DFT results

Calculations on Zn2AgI5 (#1) (at 4.5 GPa) with HSE06 yield a calculated smallest direct gap of 3.199 eV. Calculations on Mg2HgZnSe4 (P3m1) (on the lattice of Mg2HgZnS4) with DD-PBE0 yield a calculated smallest direct gap of 2.071 eV. With HSE06, we obtain for Lu2Ba2O5 (#123) ((001)-plane biaxial strain: +3%) a calculated smallest direct gap of 3.433 eV. Calculations on ordered Mg0.5Cd0.5O (#59) with B3PW91 yield a calculated smallest direct gap of 3.415 eV. With r2SCAN0, we obtain for HgSr2O3 (#166) (lattice fixed to that of Ba2HgO3) a calculated smallest direct gap of 4.308 eV. Calculations on ScAgSe2 (#122) with r2SCANh yield a calculated smallest direct gap of 2.871 eV. With DD-RSH-CAM, we obtain for CaRbCsClI3 (#44) a calculated smallest direct gap of 6.572 eV. With r2SCAN, we obtain for Cd2CaCs2S4 (#12) ([100] axis strained by +2.4%, remaining dimensions unchanged) a calculated smallest direct gap of 2.441 eV. With r2SCAN, we obtain for SnSrK2Te4 (#121) (-1.5% axial strain in the [100] direction) a calculated smallest direct gap of 1.250 eV. With HSE06, we obtain for ordered Cs0.5K0.5LiTe (#99) a calculated smallest direct gap of 2.980 eV and a hole mass (harmonic mean over directions) of 0.753 m_e. Calculations on Ca2SrSSe2 (#71) ((001)-plane biaxial strain: -3.6%) with QSGW yield a calculated smallest direct gap of 4.474 eV. With vdW-DF2, we obtain for Ag2O3 (#43) (+3% axial strain in the [001] direction) a calculated smallest direct gap of 0.291 eV. Calculations on WO3 (#14) (+2.4% shear deformation between [001] and [010]) with M06-SX yield a calculated smallest direct gap of 3.743 eV. As measured, unstrained WO3 (monoclinic, P21/c) has a band gap of 2.8 eV. Calculations on Al2SrC2 (#164) with TASK yield a calculated smallest direct gap of 2.160 eV. With HSE06, we obtain for ordered In0.25Ga0.25Al0.5N (#166) ((0001)-plane biaxial strain: -1%) a calculated smallest direct gap of 3.990 eV. With HSE06, we obtain for Sn2CaK2S4 (#12) a calculated smallest direct gap of 1.671 eV. Calculations on YSeO3F (#11) with HISS yield a calculated smallest direct gap of 6.374 eV. Calculations on M-YTaO4 (C2/c) (+3% uniaxial strain along [100], other dimensions held) with PBE0 yield a calculated smallest direct gap of 6.713 eV, an energy relative to the unstrained cell of 9.270 meV/atom and a uniaxial stress, positive in tension of 7.597 GPa. Measurements on unstrained YTaO4 (C2/c) find an optical gap of 5.0 eV (single crystal, absorption edge from Tauc plots of polarized transmittance). Calculations on Y2AlN3 (Immm) (+2.4% biaxial strain in the (010) plane) with TASK yield a calculated smallest direct gap of 2.093 eV. With mBJ, we obtain for zincblende BeS (at 3 GPa) a calculated smallest direct gap of 6.790 eV. Calculations on Mg2C3 (Pnnm) with HSE06 yield a calculated smallest direct gap of 3.522 eV. Calculations on Ga2InBAs4 (#160) ((0001)-plane biaxial strain: -0.8%) with r2SCAN+D3(BJ)+SOC (remark: doubtful: the gap is so narrow that the bands may be crossed or inverted) yield a calculated smallest direct gap of 0.101 eV. With HSE06, we obtain for As2GeO5 (#36) a calculated smallest direct gap of 3.809 eV. Calculations on NbAlBa2O6 (#47) (lattice fixed to that of Pb2AlNbO6) with HSE06 yield a calculated smallest direct gap of 2.022 eV. With HSE06, we obtain for Ga2Ru (#70) ((100)-plane biaxial strain: +1%) a calculated smallest direct gap of 1.471 eV, an energy relative to the unstrained cell of 3.302 meV/atom and a mean in-plane stress, positive in tension of 3.728 GPa. With DD-RSH-CAM, we obtain for Bi2Na2O2SSe (#99) ([001] axis strained by +1.5%, remaining dimensions unchanged) a calculated smallest direct gap of 2.343 eV. With r2SCAN, we obtain for AlGa2P3 (#156) (lattice fixed to that of Ga2AlAs3) a calculated smallest direct gap of 1.462 eV. With r2SCAN+rVV10, we obtain for ordered In0.6Al0.4P0.6As0.4 (#44) (lattice fixed to that of In3Ga2P3As2) a calculated smallest direct gap of 1.517 eV. Calculations on brownmillerite In2Ba2O5 (-1.2% axial strain in the [100] direction) with B3LYP yield a calculated smallest direct gap of 2.588 eV. In experiments on In2Ba2O5 (Ima2), the optical gap is 2.94 eV (at an unstated temperature, by diffuse reflectance spectroscopy, on a polycrystal). With HSE06, we obtain for ordered FrNaTe0.75Se0.25 (#107) (+2% axial strain in the [110] direction) a calculated smallest direct gap of 2.465 eV, an energy relative to the unstrained cell of 1.034 meV/atom and a uniaxial stress, positive in tension of 0.433 GPa. Calculations on ZnN2F2 (#12) (at 2 GPa) with r2SCANh yield a calculated smallest direct gap of 6.809 eV. Calculations on Zn5MgS6 (#156) with HSE06 yield a calculated smallest direct gap of 3.507 eV.